[DFT-LDA] CaTiO3 (perovskite), (111) film at 0% biaxial strain, space group Pnma, pseudocubic axes a ≤ b ≤ c (remark: not checked against measurements): lattice constant a = 3.750 Å, lattice constant b = 3.783 Å, lattice constant c = 3.783 Å, volume per formula unit = 53.67 Å³, mean bond angle at the anions that join octahedra = 153.2 degrees, largest deviation of a cell angle from 90° = 0.5 degrees
[r2SCAN+rVV10] wurtzite AlN co-doped with Ca on 4.17% of cation sites and O on 4.17% of anion sites, σ = 0, single SQS configuration, Al46Ca2N46O2 (remark: not checked against measurements): lattice constant a = 3.129 Å, lattice constant c = 4.991 Å
[DFT (r2SCAN)] LaMgGa [P-62m, #189]: lattice constant a = 7.589 Å, lattice constant c = 4.624 Å; vs observed: a = 7.602, c = 4.596 Å
[DFT-LDA] polar Pca2₁ Hf0.5Zr0.5O2 containing Ca on 3.12% of cation sites together with compensating O-site vacancies on 1.56% of O sites, (111) growth plane, -3% biaxial strain, disorder represented by a single quasi-random Zr16Hf15CaO63 supercell (remark: not checked against measurements): lattice constant a = 5.131 Å, lattice constant b = 4.959 Å, lattice constant c = 4.995 Å